DFT results

GGA-PBE predicts that ZrMn$_{6}$Sn$_{6}$ (No. 191) has an a-axis lattice constant of 5.400 Å and a c lattice constant of 8.954 Å. Experiment gives it a = 5.462, c = 8.992 Å (300 K, neutron powder diffraction).
GGA-PBEsol gives Sn$_{2}$CGe (No. 6) (at 12 GPa) an a-axis lattice constant of 5.891 Å, a b-axis length of 2.756 Å, a c lattice constant of 8.374 Å, a density ρ of 7.976 g cm⁻³, an avg. NN distance r$_{NN}$ of 2.163 Å and a shortest bond length from Ge to its first coordination sphere of 2.052 Å.
GGA-PBEsol gives iridium oxide (No. 136) (-2.25% biaxial strain in the (001) plane) an a-axis lattice constant of 4.383 Å, a c lattice constant of 3.211 Å, a density ρ of 12.07 g cm⁻³, an avg. NN distance r$_{NN}$ of 1.931 Å, a shortest bond length from Ir to its first coordination sphere of 1.931 Å and a maximum first-shell Ir–neighbour separation r$_{max}$ of 1.985 Å. As measured, unstrained IrO2 (P42/mnm) has a = 4.517, c = 3.159 Å (powder, from Ir-Ir distances fitted to Ir L3-edge EXAFS) and a density of 11.7 g/cm³.
r²SCAN predicts that lanthanum aluminum germanide (No. 109) has an a-axis lattice constant of 4.377 Å, a c lattice constant of 14.76 Å, a density ρ of 5.601 g cm⁻³ and an avg. NN distance r$_{NN}$ of 2.739 Å. In the lab, LaAlGe (I41md) shows a = 4.339, c = 14.821 Å (tetragonal, ordered alpha-ThSi2 derivative, single crystal, 300 K, powder XRD).
r²SCAN predicts that strontium nickel tungstate (No. 87) has an a-axis lattice constant of 5.556 Å, a c lattice constant of 7.954 Å, a density ρ of 6.949 g cm⁻³ and an avg. NN distance r$_{NN}$ of 2.074 Å. As measured, Sr2NiWO6 (I4/m) has a = 5.564, c = 7.902 Å (292 K, powder XRD). As measured, Sr2NiWO6 (tetragonal double perovskite, I4/m) has a density of 6.97 g/cm³ (powder, nanostructure, 292 K, X-ray density, nanocrystalline, 49 nm crystallites, XRD Rietveld refinement).
PBE+D3(BJ) gives MoReS$_{2}$Se$_{2}$ (No. 8) (+3% biaxial strain in the (100) plane) an a-axis lattice constant of 12.17 Å, a b-axis length of 3.261 Å, a c lattice constant of 5.795 Å, a density ρ of 7.381 g cm⁻³, an avg. NN distance r$_{NN}$ of 2.430 Å and a shortest bond length from Se to its first coordination sphere of 2.536 Å.
GGA-PBEsol gives Ba$_{3}$ZrTi$_{2}$O$_{9}$ (No. 99) (+2.25% biaxial strain in the (001) plane) an a-axis lattice constant of 4.144 Å, a c lattice constant of 11.94 Å, a density ρ of 6.018 g cm⁻³, an avg. NN distance r$_{NN}$ of 2.173 Å, a shortest bond length from O to its first coordination sphere of 1.914 Å and a maximum first-shell O–neighbour separation r$_{max}$ of 2.112 Å.
GGA-PBEsol predicts that ordered Sn$_{0.3125}$Ge$_{0.4375}$Si$_{0.25}$ (No. 156) has an a-axis lattice constant of 4.143 Å, a c lattice constant of 27.43 Å, a density ρ of 4.947 g cm⁻³ and an avg. NN distance r$_{NN}$ of 2.496 Å.
GGA-PBEsol predicts that ordered Hf$_{0.4}$Zr$_{0.6}$N (No. 166) (+2.4% uniaxial strain along [1-100]) has an a-axis lattice constant of 3.251 Å, a c lattice constant of 39.06 Å, a density ρ of 9.911 g cm⁻³, an avg. NN distance r$_{NN}$ of 2.249 Å, a shortest bond length from N to its first coordination sphere of 2.232 Å and a maximum first-shell N–neighbour separation r$_{max}$ of 2.323 Å.
PBE+D3(BJ) gives NbWMo$_{2}$S$_{8}$ (No. 44) (+3% biaxial strain in the (010) plane) an a-axis lattice constant of 3.285 Å, a b-axis length of 23.71 Å, a c lattice constant of 5.696 Å, a density ρ of 5.428 g cm⁻³, an avg. NN distance r$_{NN}$ of 2.429 Å and a shortest bond length from Nb to its first coordination sphere of 2.456 Å.
GGA-PBE gives silver phosphate (No. 15) an a-axis lattice constant of 10.26 Å, a b-axis length of 4.999 Å, a c lattice constant of 10.08 Å, a density ρ of 6.009 g cm⁻³, an avg. NN distance r$_{NN}$ of 1.827 Å and an angle between the a and c axes of the conventional cell of 116.5 deg. Experimentally, Ag3PO4 (cubic, P-43n) has a density of 6.37 g/cm³ (298 K).
GGA-PBE gives TiTaAl$_{2}$ (No. 156) (+2.4% biaxial strain in the (0001) plane) an a-axis lattice constant of 3.011 Å, a c lattice constant of 27.15 Å, a density ρ of 6.609 g cm⁻³, an avg. NN distance r$_{NN}$ of 2.837 Å, a shortest bond length from Al to its first coordination sphere of 2.806 Å and a maximum first-shell Al–neighbour separation r$_{max}$ of 3.011 Å.